Computed values

Cd2AuScTe4 [R-3m, #166] was studied in DFT-r2SCAN, where its cell volume per atom equals 34.7 Å^3/atom.

Within r2SCAN+U, BiFeIrO6 [P312, #149] is found to have a calculated E_gap of 0.00 eV.

BaThAt6 [R-3] was studied in the RPA on the volume (on PBEsol's orbitals), where its V_0 (RPA) equals 50.83 Å^3/atom.

Cs2CeCl6 [P-3m1, #164] was studied in DFT-HSE06, where its calculated E_gap equals 3.21 eV.

DyPtP [P-6m2, #187] was studied in DFT-PBE, where its cell volume per atom equals 19.1 Å^3/atom.

Within DFT-PBE, infinite-layer SrFeO2 [P4/mmm, #123] is found to have a magnetic moment of 0.78 μB/atom.

Within DFT-PBE, Ca2MgN2 [I4/mmm, #139] is found to have a D_calc of 2.56 g/cm^3, an energy above the lowest-energy combination of other phases of 140 meV atom⁻¹, a crystal binding energy relative to isolated atoms of 3.82 eV atom⁻¹ and a total density of states (TDOS) at E_F of 0.04 per eV per atom.

Within r2SCAN+U+rVV10, Co2TiI7 [C2/m, #12] is found to have a magnetic moment of 0.00 μB/atom.

BaZr(BO3)2 [R-3c] was studied in DFT-HSE06, where its enthalpy of formation equals -3.07 eV atom⁻¹.

Within DFT-PBEsol, Cu2Mn3O8 [C2/m, #12] (compare: mixture) is found to have an electronic band gap from the PBE functional revised for solids (PBEsol) of 0.00 eV.

Pb2SiO4 [Cc, #9] was studied in DFT-PBE, where its calculated smallest direct gap equals 2.88 eV.

Within DFT-r2SCAN, ScB2C [Pbam, #55] is found to have an enthalpy of formation of -0.66 eV atom⁻¹.

Within DFT-PBE, LaMn3Si2 [Imma] is found to have a magnetic moment of 1.01 μB/atom.

Experimentally, Sr2CrSbO6 (P-1) has an ordered moment of 2.368 μB (for Cr, 2 K, neutron powder diffraction). double perovskite Sr2CrSbO6 [I4/m, #87] was studied in r2SCAN+U, where its site magnetic moment (max.) equals 2.43 Bohr magnetons, its saturation magnetisation μ_0M_s equals 0.00 T and its magnetic energy difference ΔE = E_other − E_FM (lowest-energy other order) equals -3 meV per magnetic atom.

ZrPtP [P-6m2, #187] was studied in DFT-r2SCAN, where its enthalpy of formation equals -1.22 eV atom⁻¹.

Within DFT-r2SCAN, Th2Ti2Sb2O3 [I4/mmm, #139] is found to have an elastic shear modulus of 63 GPa and a Young's modulus (Y) of 161 GPa.

RbI [P63/mmc, #194] was studied in rev-vdW-DF2, where its magnetic moment equals 0.00 μB/atom.

KScO2 [R-3m, #166] was studied in DFT-r2SCAN, where its enthalpy of formation equals -3.02 eV atom⁻¹.

Within DFT-r2SCAN, TaIrGe [F-43m] is found to have a D_calc of 13.82 g/cm^3, an energy above the lowest-energy combination of other phases of -190 meV atom⁻¹ and a crystal binding energy relative to isolated atoms of 7.02 eV atom⁻¹.

GdPt2Pb [P63/mmc, #194] was studied in DFT-PBE, where its enthalpy of formation equals -0.74 eV atom⁻¹.

Rb2KFeF5 [P-421m, #113] was studied in DFT-PBEsol, where its cell volume per atom equals 18.0 Å^3/atom.

Within DFT-r2SCAN, Th3Sn2N [P4/mbm] is found to have an elastic shear modulus of 34 GPa and a Young's modulus (Y) of 90 GPa.

As measured, CsCuO2 (Cmcm) has a volume of 21.59 Å³/atom (diffraction). CsCuO2 [Cmcm] was studied in r2SCAN+U, where its cell volume per atom equals 21.9 Å^3/atom.

CdMnS2 [R3m, #160] was studied in DFT-r2SCAN, where its magnetic moment equals 0.00 μB/atom.

Within r2SCANh, α-LiFeO2-type LiInO2 is found to have an enthalpy of formation of -1.96 eV atom⁻¹.

Within r2SCAN+rVV10, Mg2Al2SbSe5 [R-3m] (remark: the crystal is unstable) is found to have an energy required to release solid Se of 1.18 eV atom⁻¹.

Within DFT-HSE06, CaMg2Cu3As3 [Amm2, #38] is found to have a calculated E_gap of 0.00 eV.

MgWMoO4 [Ima2, #46] was studied in r2SCAN+U, where its site magnetic moment (max.) equals 1.71 Bohr magnetons and its saturation magnetisation μ_0M_s equals 0.00 T.

Within DFT-r2SCAN, CmB3C3 [Pm-3n, #223] is found to have a calculated smallest direct gap of 0.94 eV.

Within DFT-r2SCAN, RaPr2W2O10 [Ccce, #68] is found to have an elastic shear modulus of 39 GPa and a Young's modulus (Y) of 103 GPa.

Within r2SCAN+D3, ZrBrCl [Pnma, #62] is found to have a cell volume per atom of 23.4 Å^3/atom.

Within DFT-r2SCAN, Sr3Lu2O2F8 [C2/m, #12] is found to have a cell volume per atom of 14.8 Å^3/atom.